DFT results

CuS [F-43m] | DFT (PBEsol) | direction-averaged CLTE (PBEsol, full QHA, T = 300 K) 5.6 ppm/°C | fraction of the positive thermal expansion canceled by negative-Grüneisen modes at room temperature (PBEsol) 42 % [measured: CuS (hexagonal covellite, P63/mmc): linear thermal expansion coefficient 15 10⁻⁶/K (along c, 300 to 700 K, powder X-ray diffraction)]
Heusler LuNi2Sn | DFT (PBEsol) | direction-averaged CLTE (PBEsol, full QHA, T = 300 K) 17.0 ppm/°C | fraction of the positive thermal expansion canceled by negative-Grüneisen modes at room temperature (PBEsol) 0.0 %
PaRu [Cmcm] | PBEsol, fully quasi-harmonic | direction-averaged CLTE (PBEsol, full QHA, T = 300 K) 8.4 ppm/°C
CsCl-type YbPd | DFT (PBEsol) | direction-averaged CLTE (PBEsol, full QHA, T = 300 K) 16.9 ppm/°C | fraction of the positive thermal expansion canceled by negative-Grüneisen modes at room temperature (PBEsol) 0.0 %
L12 LaSn3 [Pm-3m] | PBEsol, fully quasi-harmonic | direction-averaged CLTE (PBEsol, full QHA, T = 300 K) 19.5 ppm/°C [measured: linear thermal expansion coefficient 18.8 10⁻⁶/K (293 K)]
LaB2C4 [Cmmm] | PBEsol, fully quasi-harmonic | direction-averaged CLTE (PBEsol, full QHA, T = 300 K) 4.1 ppm/°C
NbZnSb [#129] | DFT (PBEsol) | direction-averaged CLTE (PBEsol, full QHA, T = 300 K) 12.1 ppm/°C | fraction of the positive contribution to thermal expansion canceled by modes with negative Grüneisen parameters at room temperature (PBEsol) 0.0 %
CaPdAs [P-6m2] | PBEsol, fully quasi-harmonic | direction-averaged CLTE (PBEsol, full QHA, T = 300 K) 12.8 ppm/°C